Computed values

According to rev-vdW-DF2, Ge<sub>2</sub>BiSe<sub>3</sub> (C2/m) has an atomic volume of 28 Å³ per atom. At the PET-OMAD-S (machine-learned potential) level, Li<sub>8</sub>Ge (I4/mmm) shows an atomic volume of 17 Å³ per atom. According to vdW-DF3-opt1, NbWMn4 (P-3m1) has an atomic volume of 12 Å³ per atom. At the PET-OMat-S (machine-learned potential) level, SrScS<sub>2</sub> (Imma) (C2/m order) shows an atomic volume of 22 Å³ per atom. According to DFT-r2SCAN, NbNi3 (R-3m) has an atomic volume of 12 Å³ per atom. Experimentally, NbNi3 (Pmmn) has a volume of 12.32 Å³/atom (diffraction). At the AM05 level, Hf<sub>2</sub>Pd<sub>3</sub>Si<sub>4</sub> (P-3m1) shows an atomic volume of 18 Å³ per atom. At the DFT-PBEsol level, Ta2O5 (Pmma) shows an atomic volume of 12 Å³ per atom. In experiments on Ta2O5 (Pmmm), the volume is 12.73 Å³/atom (diffraction). At the DFT-PBEsol level, RuGe<sub>2</sub> (Cmce) shows an atomic volume of 16 Å³ per atom. According to r2SCAN+D3(BJ), scheelite LuNbO<sub>4</sub> has an atomic volume of 12 Å³ per atom. According to HSE06+D3(BJ), C<sub>4</sub>H<sub>5</sub>N<sub>3</sub>O<sub>2</sub> (P1) (at 3 GPa) has an atomic volume of 8 Å³ per atom. Experimentally, C4H5N3O2 (P1) at ambient pressure has a volume of 9.69 Å³/atom (105 K, diffraction). According to DFT-HSE06, IrSbP (P2<sub>1</sub>/c) has an atomic volume of 18 Å³ per atom. According to DFT-PBEsol, Sn<sub>8</sub>GePb<sub>7</sub> (P-4) has an atomic volume of 37 Å³ per atom.